Computed values

We ran rev-vdW-DF2 on anti-CdI2-type Ta2C and found that its V/N is 13.8 Å3/atom. In experiments on it, the volume is 13.77 Å³/atom (293 K, diffraction).
We ran rev-vdW-DF2 on tetragonal Mo5Si3 (I4/mcm) and found that its V/N is 14.3 Å3/atom. Measurements on Mo5Si3 (I4/mcm) find a volume of 14.17 Å³/atom (diffraction).
We ran rev-vdW-DF2 on NbP (I4_1md) and found that its V/N is 15.9 Å3/atom.
When cubic RuO4 is calculated with rev-vdW-DF2, the V/N is 15.8 Å3/atom.
When MoOBr3 (P2_1/c) is calculated with rev-vdW-DF2 (remark: open d shells are described poorly without a U), the V/N is 25.7 Å3/atom.
We ran rev-vdW-DF2 on orthorhombic Zr3N4 and found that its V/N is 12.4 Å3/atom. Experimentally, Zr3N4 (I-43d) has a volume of 10.94 Å³/atom (diffraction).
When CdI2-type VI2 (P-3m1) is calculated with rev-vdW-DF2 (remark: open d shells are described poorly without a U), the V/N is 32.0 Å3/atom.
When MoBr2 (Cmce) is calculated with rev-vdW-DF2, the V/N is 29.0 Å3/atom.
When Ti6O (P-31c) is calculated with rev-vdW-DF2, the V/N is 15.1 Å3/atom. Experiment gives it a volume of 15.49 Å³/atom (diffraction).
We ran rev-vdW-DF2 on Ir3Si (I4/mcm) and found that its V/N is 13.9 Å3/atom.
We ran rev-vdW-DF2 on CuO (P42/mmc) (remark: open d shells are described poorly without a U) and found that its V/N is 11.0 Å3/atom. Experiment gives CuO (C2/c) a volume of 10.13 Å³/atom (diffraction).
When η-Mo4O11 is calculated with rev-vdW-DF2 (remark: has imaginary modes), the V/N is 15.0 Å3/atom. When Mo4O11 (P21/c) is measured, the volume is 14.87 Å³/atom (diffraction).
We ran rev-vdW-DF2 on VF5 (Pnma) (remark: has imaginary modes) and found that its V/N is 14.1 Å3/atom. When VF5 (Pnma) is measured, the volume is 14.16 Å³/atom (diffraction).
When Nb3Br8 (R-3m) is calculated with rev-vdW-DF2 (remark: open d shells are described poorly without a U), the V/N is 25.8 Å3/atom. Experimentally, Nb3Br8 (R-3m) has a volume of 25.64 Å³/atom (diffraction).
When anti-bixbyite Zn3N2 is calculated with rev-vdW-DF2, the V/N is 11.7 Å3/atom.
We ran rev-vdW-DF2 on V3Al (Pm-3n) (remark: has imaginary modes) and found that its V/N is 13.6 Å3/atom.
When NiB (Cmcm) is calculated with rev-vdW-DF2, the V/N is 8.0 Å3/atom. As measured, it has a volume of 8.02 Å³/atom (diffraction).
When Hf3Al2 (P4_2/mnm) is calculated with rev-vdW-DF2, the V/N is 19.5 Å3/atom.
We ran rev-vdW-DF2 on NbI3 (P6_3/mcm) (remark: has imaginary modes; open d shells are described poorly without a U) and found that its V/N is 35.4 Å3/atom.
When Ni3Si2 (Cmcm) is calculated with rev-vdW-DF2, the V/N is 11.4 Å3/atom.
We ran rev-vdW-DF2 on Zr2Al3 (Fdd2) and found that its V/N is 18.6 Å3/atom.
We ran rev-vdW-DF2 on PdF4 (Fdd2) and found that its V/N is 12.7 Å3/atom. Experiment gives PdF4 (Fdd2) a volume of 12.57 Å³/atom (diffraction).
When TiBr4 (Pa-3) is calculated with rev-vdW-DF2, the V/N is 35.5 Å3/atom. When it is measured, the volume is 35.67 Å³/atom (diffraction).